Computed values

Crystal  Symmetry  Theory  V/N [A^3/atom]  expt.
Rh$_{6}$SnPb  Cmmm, #65  HSE06  15.2  -
Sr$_{3}$Ga$_{2}$As$_{4}$  C2/m, #12  PBEsol  25.8  -
Zr$_{6}$PdTe$_{2}$  P$\bar{6}$2m, #189  r2SCAN  21.9  -
RbSb  P212121  PBEsol  41.8  volume 42.17 Å³/atom (diffraction)